Computed values

LuSc₄N₅ (No. 166) by r2SCAN → calculated band gap 0.25 eV
elpasolite Cs2NaLaCl6 (Fm-3m) by HSE06 → calculated band gap 6.52 eV
LiBaNiGe (P21/m) by PBE → calculated band gap 0.00 eV
ZnBeO₂ (No. 122) by HSE06 → calculated band gap 4.60 eV
Co₂NiCu (No. 166) by r2SCAN → calculated band gap 0.00 eV
Na₃AuPo₂ (No. 167) by HSE06 → calculated band gap 1.85 eV
LaAgTe₂ (No. 156) by an optimally tuned hybrid with spin-orbit coupling → calculated band gap 1.92 eV
Sr3Ga2O5Se (P4/mmm) by HSE06 → calculated band gap 1.68 eV
K3Na(SO4)2 (P-3m1) by HSE06 → calculated band gap 7.46 eV
Cu₂HfI₆ (No. 5) by HSE06 → calculated band gap 1.98 eV
antifluorite dipotassium selenide by G0W0 with spin-orbit coupling → calculated band gap 4.00 eV
BaCu₃Se₃ (No. 63) by HSE06 → calculated band gap 0.00 eV
K₂CaRuH₆ (No. 225) by r²SCAN+rVV10 → calculated band gap 2.14 eV
CsAs₄O₆F (No. 5) by HSE06+D3 → calculated band gap 2.58 eV
LiCaH₃ (No. 127) by r2SCAN → calculated band gap 1.86 eV
ReAlSi (No. 63) by r2SCAN → calculated band gap 0.48 eV
Li₂PdCl₆ (No. 162) by HSE06 → calculated band gap 1.91 eV
Ac₂Sn₂O₇ (No. 74) by r2SCAN → calculated band gap 2.73 eV
SrCdAs₂O₇ (No. 2) by DD-r²SCANH with spin-orbit coupling → calculated band gap 6.22 eV
GdY₂Hg₃ (No. 123) by r2SCAN → calculated band gap 0.00 eV
Sr₃Al₂Sn₂ (No. 71) by PBE → calculated band gap 0.00 eV
Li₂ZnH₄ (No. 227) by HSE06 → calculated band gap 3.88 eV
AcNiGe (P4/nmm) by r2SCAN → calculated band gap 0.00 eV
Rb₃Pb₂F₁₁ (No. 139) by HSE06 → calculated band gap 5.09 eV
α-Al₄SiC₄ by r2SCAN → calculated band gap 0.58 eV; vs measured: band gap 2.4 eV (hexagonal, single crystal, UV-Vis-NIR transmittance)
SmVO4 (I41/a) by HSE06 (remark: 4f levels left out) → calculated band gap 4.50 eV
TlBF4 (Pnma) by DD-r²SCANH with spin-orbit coupling → calculated band gap 8.68 eV
EuRh₆Sb₄ (No. 187) by r2SCAN → calculated band gap 0.00 eV
TlSeO2F (P21/m) by HSE06 → calculated band gap 3.67 eV
thallium magnesium trifluoride fluoroperovskite by HSE06 with spin-orbit coupling → calculated band gap 5.02 eV
Ba2OTe (P4/nmm) by HSE06 → calculated band gap 2.65 eV; vs measured: optical gap 2.93 eV (for light polarised perpendicular to c, at an unstated temperature, by optical absorption, on a thin flake of a single crystal)
FePS (P21/c) by r2SCAN → calculated band gap 1.06 eV; vs measured: band gap 0.25 eV (arsenopyrite type, ceramic, thermal gap, from resistivity above 500 K, resistivity vs temperature)